[DFT (PBEsol)] cotunnite-type calcium hydride: volume per atom = 11 Å³/atom [measured: volume = 12.25 Å³/atom (150 K, diffraction)]
[TPSS] PbHg3S2Se2 (space group Pmm2), Amm2 order (remark: doubtful: it includes the strain energy of another functional's geometry): formation enthalpy = -0.2 eV per atom
[DFT (PBEsol)] KNaPo (space group P4/nmm): elastic-constant Debye temperature TD = 147.7 K
[DFT (r2SCAN)] Sc2SbSe (space group Pmmn): formation enthalpy = -1.5 eV per atom